r2SCAN+rVV10 gives AmBr6Li2 (P-31m, No. 162) an energy of formation of -1.55 eV/atom.
r²SCAN gives Cu4FeNi3 (C2/m, No. 12) a largest spin moment within a sphere of 3.05 μB.
r²SCAN gives Au2Zn5 (C2/c) an elastic constant (C46) of 3.2 GPa.
r2SCAN shifted to the HSE06 gap gives AgErO8W2 (C2/m, No. 12) a refractive index at 589 nm (along b) of 2.18, a refractive index at 589 nm (at 16° from c) of 2.20 and a refractive index at 589 nm (at 21° from a) of 2.23.
r2SCAN+rVV10 shifted to the HSE06 gap predicts that Sr2AgUS5 (Cmc21) has a refractive index at 589 nm (along a) of 2.84, a refractive index at 589 nm (along b) of 3.02 and a refractive index at 589 nm (along c) of 2.62.
r2SCAN+rVV10 gives ordered Ba0.5Sr1.5Pt (C2/m, No. 12) a bulk modulus of 20 GPa.
r²SCAN predicts that Ca2GaSn (Amm2) has an interband ε2 (0.5 eV) of 2.6, an interband ε2 (0.75 eV) of 9.2, an interband ε2 (1 eV) of 7.1, an interband ε2 (1.25 eV) of 9.2, an interband ε2 (1.5 eV) of 15 and an interband ε2 (2 eV) of 19.
r2SCAN+rVV10 gives InNb4Te4Se4 (R3m) an electrons per atom (filled shells, In 5s) of 1.1, a band centre from the valence band top (filled shells, In 5s) of -6.51 eV, an electrons per atom (filled shells, In 5p) of 1.8, an electrons per atom (filled shells, Nb 4d) of 4.1, a band centre from the valence band top (filled shells, Nb 4d) of -2.33 eV and an electrons per atom (filled shells, Te 5s) of 1.7.
r2SCAN+rVV10 predicts that Pu3Rb3SbSe8 (R-3m, No. 166) has a calculated band gap with spin-orbit coupling of 0.00 eV.
r2SCAN+rVV10 gives Cs2PdSe8 (I41/acd) a mean Bader charge (Cs) of 0.82 e, a mean Bader charge (Pd) of 0.08 e and a mean Bader charge (Se) of -0.21 e.
r²SCAN gives MnSe2Ti6 (P-62m, No. 189) a mean Bader charge (Ti) of 0.92 e, a mean Bader charge (Mn) of -2.12 e and a mean Bader charge (Se) of -1.70 e.
r²SCAN gives GaNd (Cmcm, No. 63) a resistivity times mean free path along worst axis of 26.0 ×10⁻¹⁶ Ω m² and a spin polarisation of current of 19 %.
r2SCAN+rVV10 predicts that PtTe4V (P2/m, No. 10) has a states at the Fermi level per eV per atom of its element (Pt 5d) of 0.13, a states at the Fermi level per eV per atom of its element (V 3d) of 0.58, a states at the Fermi level per eV per atom of its element (Te 5s) of 0.010 and a states at the Fermi level per eV per atom of its element (Te 5p) of 0.38.
r²SCAN predicts that Ir4MgTiZn2 (P4/mmm, No. 123) has a colour CIELAB (L*) of 77, a colour CIELAB (a*) of -4, a colour CIELAB (b*) of -2 and a colour CIELAB (C*) of 4.
When Rb2AgBr3 (Pnma) is measured, the bulk modulus is 17.5 GPa (single crystal, 293 K, single-crystal X-ray diffraction in a diamond anvil cell). r2SCAN+rVV10 predicts that Rb2AgBr3 (Pnma) has a shear modulus of 7.9 GPa, a Young's modulus of 20.7 GPa, a Poisson ratio of 0.31, a density of 4.24 g/cm³, a hydrostatic bulk modulus of 18.1 GPa and a universal anisotropy index of 0.43.
r2SCAN+rVV10 predicts that Rb2PbTh2Te6 (C2/m) has an electrons per atom (filled shells, Th 5f) of 0.6, a band centre from the valence band top (filled shells, Th 5f) of -0.69 eV, an electrons per atom (filled shells, Te 5s) of 1.7, a band centre from the valence band top (filled shells, Te 5s) of -9.74 eV, an electrons per atom (filled shells, Te 5p) of 4.6 and a band centre from the valence band top (filled shells, Te 5p) of -1.28 eV.
r²SCAN gives MgRh2Y2 (C2/c, No. 15) a reflectance (450 nm) of 52 %, a reflectance (550 nm) of 49 %, a reflectance (633 nm) of 51 % and a reflectance (650 nm) of 51 %.
r²SCAN predicts that Ta3MoMn2 (P4/mmm) has a plasma frequency of 4.83 eV, a rms Fermi velocity of 4.84 ×10⁵ m/s, a resistivity times mean free path of 11.7 ×10⁻¹⁶ Ω m², a lowest plasma frequency of 3.94 eV, a highest plasma frequency of 5.21 eV and a resistivity times mean free path along best axis of 10.4 ×10⁻¹⁶ Ω m².
r2SCAN+rVV10 gives C18H20N4 (P-1, No. 2) a bulk over shear modulus of 2.41, a longitudinal sound speed of 3.61 km/s, a transverse sound speed of 1.86 km/s, a mean sound speed of 2.09 km/s, a Debye temperature of 301 K and a minimum lattice thermal conductivity of 0.96 W/(m K).
r²SCAN gives La3Rh2(CN)2N (I4/mmm) a plasma frequency of 3.73 eV, a rms Fermi velocity of 5.91 ×10⁵ m/s, a resistivity times mean free path of 21.2 ×10⁻¹⁶ Ω m², a lowest plasma frequency of 2.89 eV, a highest plasma frequency of 4.09 eV and a resistivity times mean free path along best axis of 17.3 ×10⁻¹⁶ Ω m².
r²SCAN predicts that Nb6PtAl (Pm-3) has a states at the Fermi level of 1.33 per eV per atom.
r²SCAN predicts that Rh4SnZn3 (R-3m, No. 166) has a field gradient Vzz (Sn) of 0.10 ×10²¹ V/m² and a field gradient's asymmetry (Sn) of 0.00.
r2SCAN+U predicts that O12P3SnTi2 (R-3c, No. 167) has a mean electron mass of 9.00 m_e.
r²SCAN predicts that RuV4W (P4/mmm, No. 123) has a bulk modulus of 243 GPa.